Benchmark for demicheleite-(Cl) (BiSCl)

Band gap. Experiment gives 1.89 eV (experimental value quoted from Springer Materials). Calculations give 2.63 eV with G₀W₀@PBE, on the r2SCAN+rVV10 structure, 2.83 eV with GW (G₀W₀@r2SCAN), 2.04 eV with SCAN, 2.42 eV with HSE06@PBE, 1.77 eV with PBE, 2.18 eV with r2SCAN+D4, 1.79 eV with optB86b-vdW, 2.23 eV with r²SCAN, 2.56 eV with HSE06, 2.98 eV with G₀W₀@HSE06, on the r2SCAN+rVV10 structure, 1.64 eV with LDA, 1.88 eV with HSE06 with spin-orbit coupling, 1.74 eV with PBEsol and 1.49 eV with r2SCAN+rVV10, corrected for spin-orbit coupling.